DFT results

formula; space group; case; theory; remark; result; observed
Ni3Sn4; C2/m; +1% biaxial strain in the (001) plane, other dimensions held; PBEsol; -; calculated energy band gap 0.00 eV; unstrained Ni3Sn4 (C2/m): band gap 0 eV (metallic, no gap)
W2LiO4; No. 227; at 9 GPa; PET-OMAD-S (machine-learned potential); -; volume per atom 9.7 A^3/atom; -
ZrSi2N4; No. 9; -; GFN1-xTB (tight binding); -; volume per atom 11.7 A^3/atom; -
VTaO4; I41md; -; LAK; doubtful: it includes the strain energy of another functional's geometry; formation enthalpy -3.09 eV per atom; -
Rh6WTa; No. 123; -; PET-OMat-S (machine-learned potential); -; volume per atom 14.6 A^3/atom; -
Zn3Cs2N2Te; No. 191; -; HSE06@PBE; -; calculated energy band gap 1.34 eV; -
V2TaNbO8; Imm2; -1.6% uniaxial strain along [010]; PBE; -; magnetic moment 0.33 μ_B/atom; -
CdZnBe10O12; No. 1; -; PBE; -; conduction-band effective mass 0.58 m_e; -
AlInN2; No. 156; +1% uniaxial strain along [0001]; PBE; without LO-TO splitting; top zone-centre optical mode 680 cm⁻¹; -
tetragonal TiPbO3; -; -; PET-OMat-S+D3(BJ) (machine-learned potential); doubtful: it relaxed to a cell whose proportions differ from the given one's by over 8%; volume per atom 12.9 A^3/atom; volume 12.63 Å³/atom (diffraction)
SnHf2WS8; No. 12; -; PET-OMAD-S (machine-learned potential); -; volume per atom 21.9 A^3/atom; -
Si2P2O; No. 36; +1% biaxial strain in the (001) plane; PBE; -; "largest O–ligand distance in the first coordination shell 1.686 Å; out-of-plane strain ε_⊥ for the (001) orientation -0.168 %"; -
cubic BaCl2; -; -; PBE+D3(BJ); -; conduction-band effective mass 0.33 m_e; -
TiO2; No. 62; -1.5% biaxial strain in the (001) plane; PBE; -; conduction-band effective mass 1.91 m_e; unstrained TiO2 (anatase, I41/amd): electron mass 1 m_e (single crystal)
dhcp Al; No. 194; at 1.5 GPa; PBEsol; -; lowest zone-centre optic mode frequency (negative when imaginary) 86.48 cm⁻¹; -
AlNbP2; No. 156; at 12 GPa; PET-OMAD-S (machine-learned potential); -; volume per atom 17.0 A^3/atom; -
MnNaOF3; No. 4; -; PBE+U; -; volume per atom 12.3 A^3/atom; -
Ge2MoCrTe6; -; sheet, +0.5% uniaxial strain in its plane, at right angles to a shortest lattice vector; PBE; -; valence band maximum below the vacuum level 5.04 eV; -
AlGa2B3P6; No. 156; -; rev-vdW-DF2; -; volume per atom 17.0 A^3/atom; -
CuSn4; Ccce; -; CHGNet 0.3.0 (machine-learned potential); -; volume per atom 24.8 A^3/atom; -
MoMnBa2O6; No. 225; +4.5% biaxial strain in the (001) plane, other dimensions held; PBEsol; -; magnetic moment 0.47 μ_B/atom; -
Sn4SSe2Te; No. 25; -; MACE-MPA-0 (machine-learned potential); -; formation enthalpy -0.38 eV per atom; -
RuCeBa2O6; No. 225; -; SevenNet-0 (machine-learned potential); -; bulk modulus K 127 GPa; -
TiZrPb2O6; No. 99; -3% biaxial strain in the (001) plane; PBEsol; -; calculated energy band gap 1.71 eV; -